Simulation summary

At the PET-OMat-S (machine-learned potential) level, 4H-copper (uniaxial strain ε = +0.5% along [11-20]) (remark: without LO-TO splitting) shows an ω_max(Γ) of 246 cm-1.
At the DFT (PBE) level, TaSiC2 (space group P3m1) (+3% biaxial strain in the (0001) plane) shows an a-axis lattice constant of 3.317 Å, a unit-cell edge length c of 5.455 Å, a mass per unit volume of 7.446 g/cm^3, an average nearest-neighbor distance ⟨d_NN⟩ of 1.987 Å, a shortest bond length from Ta to its first coordination sphere of 2.080 Å and a first-shell Ta bond distance (max.) of 2.168 Å.
At the DFT (PBEsol) level, a 2D slab of HfSnSe2Te2 (biaxially strained in plane by +1%) (remark: doubtful) shows an electron work function of 5.41 eV.
At the DFT (r2SCAN) level, FeSe (iron selenide) (space group Fm-3m, #225) (pressurized to 3 GPa) (remark: doubtful) shows an atomic volume of 17.4 Å3/atom. In the lab, FeSe (P4/nmm) at ambient pressure shows a volume of 19.65 Å³/atom (293 K, diffraction).
According to GW (G0W0 from PBE), ZrOTe (space group F-43m) has a calculated smallest direct gap of 0.982 eV.
According to PBE+D3(BJ), Bi2Sb2Se3STe2 (space group Cm, #8) has an atomic volume of 28.3 Å3/atom.
At the DFT (PBEsol) level, Mo6PbS8 (space group R-3, #148) (under biaxial strain of -1.5% in the (0001) plane) shows a calculated energy band gap of 0.00 eV.
At the PBE0@PBE level, GaAl3B2N6 (space group Cm) shows a calculated energy band gap of 4.13 eV.